{"formula": "B6Fe5", "sg": "Cmmm, No. 65", "xc": "PBEsol+DMFT at 600 K with a fixed double counting", "magnetic-ion contribution to the states at the poorer edge of the DMFT gap (0 if there is no gap or a wide band sets it) [%]": 0.00, "DMFT average long-lived local moment per Fe atom [μB]": 0.88}
{"formula": "Ga2Mn", "sg": "P4/mmm, No. 123", "case": "no spin", "xc": "r2SCAN", "ρ_calc [g cm⁻³]": 7.56, "cohesion energy [eV/atom]": 2.80, "density of states at the Fermi level [per eV per atom]": 1.026}
{"formula": "OsGe2", "sg": "C2/m", "xc": "r2SCAN", "G [GPa]": 119, "Young modulus [GPa]": 293}
{"formula": "Pt3Ge", "sg": "I4/mcm", "case": "(211) surface", "xc": "r2SCAN", "vacuum work function [eV]": 5.2}
{"formula": "Nb5Ge4", "sg": "Pnma", "xc": "PBEsol+DMFT at 600 K with a fixed double counting", "magnetic-ion contribution to the states at the poorer edge of the DMFT gap (0 if there is no gap or a wide band sets it) [%]": 0.00}
{"formula": "Ti3W", "sg": "P21/m", "xc": "PBEsol+DMFT at 600 K with a fixed double counting, paramagnetic", "band gap of the paramagnetic state from DMFT [eV]": 0.0, "DFT+DMFT mass enhancement factor": 1.17, "DMFT Sommerfeld coefficient C_el/T per formula unit [mJ/(mol K²)]": 17.5, "max. local √⟨m_z²⟩ (DMFT) [μB]": 1.66, "maximum single-axis long-lived local moment of the paramagnetic phase from DMFT [μB]": 0.20}
{"formula": "BRbS2", "sg": "R-3c, No. 167", "xc": "diffusion Monte Carlo on cohesion (with LDA's fixed nodes, against r2SCAN)", "cohesive energy correction ΔE_coh from diffusion quantum Monte Carlo [eV/atom]": -0.03}
{"formula": "CaO6SnTi2", "sg": "Pmc2_1, No. 26", "xc": "HSE06", "theoretical band gap [eV]": 2.5}
{"formula": "CaGeNNi", "sg": "P4/nmm, No. 129", "xc": "r2SCAN+DMFT at 600 K, paramagnetic", "band gap of the paramagnetic state from DMFT [eV]": 0.0}
{"formula": "Co2F9K3Mg", "sg": "P4/mmm, No. 123", "xc": "r2SCAN+U", "formation energy per atom [eV/atom]": -3.0}
{"formula": "BaBS3", "sg": "P21/c", "xc": "derived from diffusion Monte Carlo on cohesion (with LDA's fixed nodes) and from the RPA on formation and cohesion (on r2SCAN's orbitals)", "cohesive energy missed by the RPA [eV/atom]": 0.19}
{"formula": "PbTi3O7", "sg": "P21/m", "case": "(100) surface", "xc": "r2SCAN", "IP [eV]": 5.7}
{"formula": "SnTe4Zr", "sg": "P2/m, No. 10", "xc": "HSE06", "theoretical band gap [eV]": 0.0}
{"formula": "AsBa4BiO", "sg": "I4mm, No. 107", "xc": "r2SCAN+rVV10", "bulk modulus B_0 [GPa]": 37}
{"formula": "Mo2MnB2", "sg": "P4/mbm", "xc": "r2SCAN", "highest magnetic moment on any atom [μB]": 2.75, "spontaneous magnetization [T]": 0.00, "abs((N_↑ − N_↓)/(N_↑ + N_↓)) at E_F [%]": 0.00, "energy by which FM order is favored over the best competing order [meV per magnetic atom]": -20}
{"formula": "BrTeY", "sg": "Pmmn, No. 59", "xc": "r2SCAN+rVV10", "ρ_calc [g cm⁻³]": 4.74, "E_hull (compound itself excluded from the hull) [meV atom⁻¹]": 17, "cohesion energy [eV/atom]": 4.64}
{"formula": "Ag2CuNbTe4", "sg": "P-42m, No. 111", "xc": "r2SCAN+rVV10", "ρ_calc [g cm⁻³]": 6.19, "E_hull (compound itself excluded from the hull) [meV atom⁻¹]": -1, "cohesion energy [eV/atom]": 3.69}
{"formula": "Al2FeMn", "sg": "P4/mmm, No. 123", "case": "no spin", "xc": "r2SCAN", "formation energy per atom [eV/atom]": 0.1}
{"formula": "Au2Ta", "sg": "P6/mmm, No. 191", "case": "(30-31) slab", "xc": "r2SCAN", "vacuum work function [eV]": 4.8}
{"formula": "CaYAlO4 (CALYO)", "sg": "Aem2, No. 39", "xc": "r2SCAN", "ρ_calc [g cm⁻³]": 4.65, "cohesion energy [eV/atom]": 6.53}
{"formula": "In2SnTe", "sg": "I-42d, No. 122", "xc": "HSE06", "E (HSE06) [GPa]": 45, "shear modulus (HSE06) [GPa]": 18, "bulk modulus B [GPa]": 35.5}
{"formula": "AlMn8", "sg": "Fmmm, No. 69", "xc": "r2SCAN", "highest magnetic moment on any atom [μB]": 3.73, "spontaneous magnetization [T]": 0.00, "abs((N_↑ − N_↓)/(N_↑ + N_↓)) at E_F [%]": 0.00, "energy by which FM order is favored over the best competing order [meV per magnetic atom]": -183}
{"formula": "Al4CaO8Sr", "sg": "P2_1, No. 4", "case": "(10-1) slab", "xc": "r2SCAN", "IP [eV]": 6.2}
{"formula": "AgAlCdTe3", "sg": "C222_1, No. 20", "xc": "HSE06", "theoretical band gap [eV]": 1.9}
{"formula": "MgNY3", "sg": "Imma, No. 74", "case": "(011) slab", "xc": "r2SCAN", "vacuum work function [eV]": 3.9}
{"formula": "Al2Se2Te", "sg": "I4_1md, No. 109", "xc": "r2SCAN", "theoretical smallest direct band-gap energy E_g,dir [eV]": 3.06}
{"formula": "Ba8V7O22", "sg": "C2/m", "xc": "r2SCAN+U", "ρ_calc [g cm⁻³]": 5.42, "E_hull (compound itself excluded from the hull) [meV atom⁻¹]": 0}
{"formula": "CdCl4Na2", "sg": "Pbam, No. 55", "xc": "GW (G0W0@r2SCAN)", "theoretical band gap [eV]": 6.5}
{"formula": "HgSO4 (mercuric sulfate)", "sg": "F-43m, No. 216", "xc": "r2SCAN", "theoretical band gap [eV]": 2.3, "observed": "HgSO4 (Pmn21): band gap 4.13 eV (298 K, UV-Vis-NIR transmittance)"}
{"formula": "Fe5Ga3Ge2", "sg": "Cmcm, No. 63", "case": "(110) slab", "xc": "r2SCAN", "specific surface energy [J/m^2]": 1.5}
{"formula": "ZrSe3", "sg": "P21/m", "xc": "HSE06", "theoretical smallest direct band-gap energy E_g,dir [eV]": 1.38, "theoretical electronic band gap E_g with SOC included [eV]": 0.95, "observed": "optical gap 1.25 eV (ZrSe3 type)"}
{"formula": "AlC3V4 MAX phase", "sg": "P6_3/mmc, No. 194", "xc": "r2SCAN", "G [GPa]": 178, "Young modulus [GPa]": 425}